Computed values

Task: estimate the r²SCAN result for rhombohedral GaN (R3m) (+1.6% (0001) biaxial strain).
Answer: mean atomic volume 11.7 Å3/atom
In the lab, unstrained GaN (P63mc) shows a volume of 11.52 Å³/atom (diffraction).

Task: estimate the r²SCAN result for monoclinic Ga3AlPN3 (Pm).
Answer: lowest zone-center optical phonon frequency (negative if imaginary) 100.9 1/cm

Task: estimate the GGA-PBEsol result for monoclinic ordered Cs0.5Rb0.5PbF3 (Pm) (remark: doubtful).
Answer: cell length c 8.209 Å

Task: estimate the MACE-MPA-0 (machine-learned potential) result for rhombohedral LiLa2NbO6 (R3).
Answer: mean atomic volume 13.3 Å3/atom

Task: estimate the GGA-PBEsol result for orthorhombic Sc3InO (Pmmm).
Answer: lowest zone-center optical phonon frequency (negative if imaginary) 101.4 1/cm, electron-phonon coupling constant λ 0.258 and electronic MFP λe (T = 300 K) 6.667 nm

Q: What does AM05 give for OsTlCl6 (R-3m) (remark: doubtful: it includes the strain energy of another functional's geometry)?
A: The formation energy from the elements is -0.51 eV/atom.

Q: What does r²SCAN give for cubic Fr2AgAsCl6 (Fm-3m) (+1.2% (001) biaxial strain)?
A: The mean atomic volume is 29.4 Å3/atom.

Q: What does PET-MAD-S 1.6 (machine-learned potential) give for PdAl5 (I4/mcm)?
A: The polycrystalline shear modulus in the Voigt-Reuss-Hill approximation is 49.39 GPa, the Hill-averaged Young's modulus is 126.9 GPa, the stiffness matrix element C11 is 158.5 GPa, the stiffness matrix element C12 is 55.31 GPa, the stiffness matrix element C13 is 62.80 GPa and the stiffness matrix element C33 is 214.6 GPa.

Q: What does HSE give for monoclinic CuCdAlS3 (Cm) (+2% (001) biaxial strain)?
A: The longest Cd–neighbour distance in the first coordination sphere is 2.598 Å and the strain perpendicular to the (001) plane is -2.167 %.

Task: estimate the r2SCAN+D3(BJ) result for AlGa3Se2S2 (Pm).
Answer: formation energy from the elements -0.81 eV/atom

Q: What does r²SCAN give for rhombohedral ordered Ga0.2Al0.8Sb0.6As0.4 (R3m) (remark: doubtful: the gap is so narrow that the bands may be inverted)?
A: The harmonic average of the effective mass of holes over crystal directions is 0.190 mₑ.

Task: estimate the GAM result for trigonal BaCu2Se2 (P-3m1) (remark: without LO-TO splitting).
Answer: top zone-centre optical mode 156 1/cm

Task: estimate the GGA-PBEsol result for orthorhombic Mg2Cu2Al (Immm) (using the Mg2Pd2Al cell parameters).
Answer: electrical resistivity at 300 K 7.7 μΩ·cm

Task: estimate the HSE03 result for tetragonal VTiSi (I4/mmm).
Answer: computed Eg 0.00 eV

Task: estimate the r²SCAN result for monoclinic Ca2SnPtO6 (C2/m) (remark: doubtful).
Answer: effective mass of electrons 1.17 mₑ

Q: What does PBEsol+U give for AgCuAsO4 (I-4)?
A: The largest on-site spin moment is 0.670 Bohr magnetons.

Task: estimate the r²SCAN result for rhombohedral SrZn3 (R-3m).
Answer: formation energy from the elements -0.24 eV/atom

Task: estimate the r2SCAN+rVV10 result for monoclinic Sr4GeTeI2 (P2/m).
Answer: computed lowest direct bandgap 0.354 eV

Q: What does r²SCAN give for Zn4Sn3GeN8 (P1) (at 5 GPa)?
A: The lowest zone-center optical phonon frequency (negative if imaginary) is 103.0 1/cm.

Task: estimate the PBEsol+U result for rhombohedral AlFeB2O6 (R-3) (remark: not the ground state; doubtful).
Answer: effective mass of electrons 6.51 mₑ

Q: What does LDA give for Pd3Si2 (P-3m1)?
A: The density of states within about 0.2 eV of the Fermi energy is 0.483 states/eV per atom.

Task: estimate the GFN1-xTB (tight binding) result for monoclinic ordered Si0.75Sn0.25 (C2/m).
Answer: mean atomic volume 24.0 Å3/atom

Task: estimate the r²SCAN result for monoclinic BaCF (C2/m).
Answer: formation energy from the elements -2.17 eV/atom

Task: estimate the DD-r2SCANH result for monoclinic Cs3LaSc2S6 (Cm).
Answer: computed Eg 3.71 eV

Task: estimate the HSE result for In3P2Sb (Cm).
Answer: formation energy from the elements -0.25 eV/atom

Q: What does r²SCAN give for HfZr2TiO8 (Imm2)?
A: The unit-cell edge length a is 6.777 Å, the cell length b is 6.779 Å, the cell length c is 6.353 Å, the mass density is 6.109 g/cm^3 and the average nearest-neighbor distance is 2.018 Å.

Q: What does WC give for tetragonal ordered RuGe0.2Si0.8 (P4/mmm)?
A: The computed Eg is 0.00 eV.

Task: estimate the HSE result for Y2Se3 (P-3m1).
Answer: computed Eg 1.78 eV

Task: estimate the PET-OMat-S (machine-learned potential) result for tetragonal GaB4P4Sb (I-4).
Answer: polycrystalline shear modulus in the Voigt-Reuss-Hill approximation 99.06 GPa, Hill-averaged Young's modulus 233.9 GPa, stiffness matrix element C11 238.6 GPa, stiffness matrix element C12 53.66 GPa, stiffness matrix element C13 71.43 GPa and stiffness matrix element C33 228.7 GPa

Task: estimate the GGA-PBEsol result for AgZr6Sn (P-6m2) (remark: without LO-TO splitting).
Answer: top zone-centre optical mode 212 1/cm

Task: estimate the r²SCAN result for orthorhombic Be2HgSSe2 (Cmc21).
Answer: lowest zone-center optical phonon frequency (negative if imaginary) 41.69 1/cm

Q: What does r²SCAN give for trigonal Zr2NbVN4 (P3m1) (remark: doubtful: the average over energy may be far from the value at the Fermi level itself, and can even change the other way)?
A: The density of states within about 0.2 eV of the Fermi energy is 0.380 states/eV per atom.